DFT results

With PET-OMAD-S (machine-learned potential), we obtain for CdHgTe$_{4}$Zn$_{2}$ (Pm, No. 6) a transverse sound velocity v$_{t}$ of the polycrystalline aggregate of 1.623 km/s and a Debye temperature (elastic) of 172.4 K.
Calculations on LaPRh (I4$_{1}$md, No. 109) with MS-B86bl yield an electronic density of states near the Fermi level (within about 0.2 eV) of 0.536 states/eV per atom.
Calculations on B7NP6 (R3) (on the lattice of B7NAs6) with HSE yield a calculated smallest direct gap of 3.459 eV.
With DFT-LDA, we obtain for VPd2Ag (P4/mmm) an electronic density of states near the Fermi level (within about 0.2 eV) of 0.904 states/eV per atom and an average electron speed at the Fermi level of 3.565 10⁵ m/s.
With HSE03, we obtain for C$_{2}$GeSc$_{6}$Si (Fm$\bar{3}$m, No. 225) (biaxial ε$_{∥}$ = +1.6%, (001) plane) a calculated energy gap of 0.00 eV.
Calculations on CsMgBr3 (P63/mmc) (on the lattice of CsMgCl3) with HSE yield a calculated energy gap of 5.61 eV.
With GGA-PBEsol, we obtain for NPSc$_{2}$ (P4/mmm, No. 123) an electronic density of states near the Fermi level (within about 0.2 eV) of 0.080 states/eV per atom.
With HSE, we obtain for yttrium orthoniobate (YNbO$_{4}$) (C2/m, No. 12) a calculated energy gap of 4.87 eV. Experiment gives YNbO4 (C2/c) a band gap of 4.1 eV (powder, absorption edge and luminescence excitation).
With r²SCAN, we obtain for O$_{4}$PbSr$_{3}$ (Amm2, No. 38) (biaxial ε$_{∥}$ = +3%, (100) plane) a cell volume per atom of 18.2 A^3/atom.
Calculations on Ni$_{3}$W (Pm$\bar{3}$m, No. 221) with OFR2 yield an electronic density of states near the Fermi level (within about 0.2 eV) of 1.350 states/eV per atom, an average electron speed at the Fermi level of 1.871 10⁵ m/s, a spin polarisation of the electronic states near the Fermi level of 51.64 % and a largest local magnetic moment (spin contribution) of 0.711 μ_B.
With GGA-PBEsol, we obtain for F$_{6}$GaLa (R$\bar{3}$, No. 148) (remark: doubtful) a reciprocal of the direction-averaged inverse hole effective mass of 7.564 m_0.
With AFQMC, we obtain for AlPS$_{2}$SeTe (P1, No. 1) an energy of cohesion of 3.485 eV per atom.